Formula, Space group, Case, Method, Computed bandgap [eV], measured
cubic ordered CdSe0.75S0.25, P-43m, -, rev-vdW-DF2, 0.47, -
orthorhombic ZrWC, Ima2, -, DFT-LDA, 0.00, -
MgZnO2, Cmmm, -, DFT (PBE), 2.00, "MgZnO2 (alloy, P63mc): band gap = 4.5 eV (film)"
zinc-blende ZnS, F-43m, +1.2% biaxial strain in the (001) plane, HSE06@PBE, 3.04, "unstrained ZnS (zincblende, F-43m): band gap = 3.66 eV (300 K)"